Formula, Symmetry, System, Functional, Remark, Result, experiment
orthorhombic SnSe, Pnma, "ε = +1.5% along [001], all other strain components zero", r2SCAN+rVV10, -, "hole mass (harmonic mean over directions) 0.339 m_e; energy relative to the unstrained cell 0.555 meV/atom; uniaxial stress, positive in tension 0.481 GPa", "unstrained SnSe (orthorhombic Pnma (layered, black-phosphorus-like)): hole mass 0.2 m_e (Shubnikov-de Haas oscillations)"
sulvanite (Cu3VS4), -, -, revTPSS, -, hole mass (harmonic mean over directions) 0.736 m_e, -
TlYbS2, P63/mmc, -, MS2, 4f levels left out, hole mass (harmonic mean over directions) 0.344 m_e, -
ordered Sc0.625Ga0.375N, C222, -, DFT-LDA, -, hole mass (harmonic mean over directions) 0.454 m_e, -
Cs2Rh2NiS4, Cmme, -, r²SCAN, -, hole mass (harmonic mean over directions) 1.241 m_e; energy relative to the Fmmm order -2.092 meV/atom, -
ordered MgSe0.8Te0.2, I4/mmm, -, WC, doubtful, hole mass (harmonic mean over directions) 0.338 m_e, -
RbMg4Bi3, P4/mmm, -, GGA-PBEsol, -, hole mass (harmonic mean over directions) 0.339 m_e; shear modulus (Hill average) 12.09 GPa; Young's modulus (Hill average) 30.71 GPa; elastic constant C11 55.46 GPa; elastic constant C12 9.05 GPa, -
CsPbInBr5Cl, P1, under 3 GPa, AM05, -, hole mass (harmonic mean over directions) 1.294 m_e, -
ilmenite-type MgGeO3, -, "ε = -1.5% along [1-100], all other strain components zero", r²SCAN, doubtful, hole mass (harmonic mean over directions) 1.604 m_e, -
LiHfIrSn, F-43m, -, DFT-LDA, -, hole mass (harmonic mean over directions) 0.633 m_e; shear modulus (Hill average) 84.23 GPa; Young's modulus (Hill average) 216.4 GPa; elastic constant C11 238.2 GPa; elastic constant C12 132.3 GPa, -
Mg2Cd8S6TeSe3, Pm, -, GLLB-SC, -, hole mass (harmonic mean over directions) 0.574 m_e, -
ZrFe2Ge, Fm-3m, -, TASK, -, hole mass (harmonic mean over directions) 0.354 m_e, -